Task: estimate the DFT-PBEsol result for 4H-zinc sulfide ((0001) plane strained biaxially by -0.8%).
Answer: lattice parameter along the a axis 3.756 Å, unit-cell parameter c 12.46 Å, density 4.250 g/cm³, nearest-neighbor distance averaged over all atoms 2.311 Å, minimum first-shell coordination distance d$_{min}$ of S 2.310 Å and longest S bond length in the first coordination shell 2.321 Å
As measured, unstrained ZnS (4H, P63mc) has a = 3.814, c = 12.46 Å. As measured, unstrained ZnS (phase not stated) has a density of 4.102 g/cm³.

Q: What does DFT (r2SCAN) give for rhombohedral AlLa$_2$ScO$_6$ (R3, #146)?
A: The average volume per atom is 13.4 A^3/atom.

Task: estimate the PBE+D3(BJ) result for SiO2 (I41/amd).
Answer: calculated band gap E$_g$ 5.83 eV
Experimentally, SiO2 (quartz, P3121) has a band gap of 9.0 eV (approximate).

Task: estimate the EAM (force field) result for trigonal AgNiCo$_2$ (P3m1, #156) (under uniaxial strain of +1% in the [0001] direction).
Answer: average volume per atom 12.8 A^3/atom

Q: What does Stillinger-Weber (force field) give for rhombohedral ordered Cd$_{0.5}$Zn$_{0.5}$Se (R3m, #160) ((0001) plane strained biaxially by +3%)?
A: The strain energy is 17.60 meV/atom and the mean in-plane stress (negative in compression) is 3.632 GPa.

Task: estimate the SCAN result for cubic barium iron niobate (Fm$\bar{3}$m, #225).
Answer: maximum local spin moment 4.130 μ_B

Task: estimate the PBE+D3(BJ) result for Mg4CdSe5 (R3m).
Answer: average volume per atom 27.0 A^3/atom

Q: What does DFT (r2SCAN) give for monoclinic ordered PbS$_{0.5}$Se$_{0.5}$ (C2/m, #12) (remark: doubtful)?
A: The effective mass of electrons is 0.16 m_e.

Task: estimate the PBE0@PBE result for chalcopyrite beryllium silicon nitride (I$\bar{4}$2d, #122).
Answer: calculated direct band gap 5.501 eV

Q: What does DFT-PBE give for a 2D form of ZrWNbS$_6$?
A: The E$_{form}$ is -1.03 eV per atom.

Q: What does DFT-PBEsol give for tetragonal Mn$_2$Cu$_2$AsSb (P4mm, #99) (under uniaxial strain of -2.4% in the [001] direction) (remark: not the ground state)?
A: The density of states within about 0.2 eV of the Fermi energy is 0.598 states/eV per atom, the DOS spin polarization near E$_F$ is -39.08 %, the maximum local spin moment is 3.558 μ_B, the strain energy is 2.362 meV/atom and the uniaxial stress σ (positive in tension) is -2.197 GPa.

Q: What does DFT-PBE give for orthorhombic ordered Cs$_{0.75}$Rb$_{0.25}$Cl (Cmmm, #65)?
A: The longest Rb bond length in the first coordination shell is 3.546 Å.

Q: What does DFT-PBEsol give for tetragonal Ag$_2$Au$_3$ (P4/mmm, #123)?
A: The average volume per atom is 16.9 A^3/atom.

Task: estimate the PET-MAD-S 1.6 (machine-learned potential) result for trigonal Ga$_3$NP$_2$ (P3m1, #156).
Answer: bulk modulus B 101 GPa

Task: estimate the DFT (LDA) result for CdI2-type tin diselenide.
Answer: calculated band gap E$_g$ 0.16 eV
In experiments on it, the band gap is 1.0 eV (1T layered hexagonal (trigonal), optical absorption).

Task: estimate the PW91 result for rhombohedral ordered Hf$_{0.5}$Zr$_{0.5}$N (R$\bar{3}$m, #166) ((0001) plane strained biaxially by -2.25%).
Answer: average volume per atom 11.7 A^3/atom

Task: estimate the DFT-PBE result for tetragonal Au$_3$Ni$_3$Mn$_2$ (P$\bar{4}$m2, #115) (remark: doubtful).
Answer: density of states within about 0.2 eV of the Fermi energy 0.377 states/eV per atom and DOS spin polarization near E$_F$ 6.87 %

Task: estimate the DFT (r2SCAN) result for rock-salt iron(II) oxide.
Answer: density of states within about 0.2 eV of the Fermi energy 0.601 states/eV per atom, DOS spin polarization near E$_F$ -99.92 % and maximum local spin moment 3.678 μ_B
When it is measured, the ordered moment is 4.03 μB (for Fe, for the composition Fe₀.₉₉O, at 8 K, by neutron diffraction, on a powder).

Task: estimate the PBE+U result for monoclinic CoSr$_3$Si$_2$O$_8$ (C2/c, #15).
Answer: average volume per atom 13.3 A^3/atom

Q: What does DFT-PBE give for tetragonal GaSc$_2$YN$_4$ (P4mm, #99) (at the lattice parameters of YSc$_2$InN$_4$)?
A: The nearest-neighbor distance averaged over all atoms is 2.165 Å and the average Ga-site bond length (5 nearest neighbors) is 2.277 Å.

Task: estimate the DFT-PBEsol result for SrSnO3 (Imma) (-4.5% biaxial strain in the (001) plane).
Answer: lattice parameter along the a axis 5.460 Å, cell length b 7.693 Å, unit-cell parameter c 5.952 Å, density 6.756 g/cm³, nearest-neighbor distance averaged over all atoms 2.110 Å and minimum first-shell coordination distance d$_{min}$ of Sr 2.457 Å
As measured, unstrained SrSnO3 (perovskite, Pnma) has a density of 6.434 g/cm³ (from unit-cell volume).

Q: What does DFT (LDA) give for orthorhombic ordered PdGe$_{0.5}$Si$_{0.5}$ (Pmn2$_1$, #31)?
A: The density of states within about 0.2 eV of the Fermi energy is 0.260 states/eV per atom.

Task: estimate the SCAN result for orthorhombic titanium monosilicide (Cmmm, #65) ((001) plane strained biaxially by -1%).
Answer: calculated band gap E$_g$ 0.00 eV
When unstrained TiSi (Pnma) is measured, the band gap is 0 eV (metallic, no gap).

Task: estimate the DFT-PBE result for monoclinic Ga$_2$BAs$_2$Sb (Cm, #8).
Answer: calculated band gap E$_g$ 0.00 eV

Q: What does DFT (r2SCAN) give for CsCl-type cobalt monosilicide (Pm$\bar{3}$m, #221) (remark: doubtful: it includes the strain energy of another functional's geometry)?
A: The total energy with respect to the P213 structure is 152.9 meV/atom.

Q: What does DFT-PBEsol give for monoclinic Bi$_7$Cs$_3$Se$_{12}$ (Cm, #8) (under uniaxial strain of +1% in the [100] direction)?
A: The calculated band gap E$_g$ is 0.56 eV.

Q: What does DFT (r2SCAN) give for rhombohedral MoV$_2$TaO$_6$ (R3, #146) (remark: doubtful)?
A: The magnetic moment is 0.30 μ_B/atom.

Q: What does DFT-PBE give for monoclinic Sn$_2$NiCu$_3$Ag$_2$ (Pm, #6) (under uniaxial strain of -4.5% in the [010] direction)?
A: The longest Ni bond length in the first coordination shell is 3.294 Å and the average transverse strain is 2.366 %.

Task: estimate the DFT (r2SCAN) result for monoclinic Al$_2$GaP$_3$ (Cm, #8).
Answer: calculated band gap E$_g$ 2.01 eV

Q: What does DFT-PBE give for ZrTaGe2 (Pmmm)?
A: The average volume per atom is 18.1 A^3/atom.

Task: estimate the DFT-PBEsol result for a 2D form of ordered Hf$_{0.5}$Zr$_{0.5}$Se$_2$ (under an in-plane biaxial strain of +1%).
Answer: ionization potential 5.59 eV

Task: estimate the PET-MAD-S 1.6+D3(BJ) (machine-learned potential) result for trigonal Zn$_3$BeS$_4$ (P3m1, #156).
Answer: average volume per atom 18.0 A^3/atom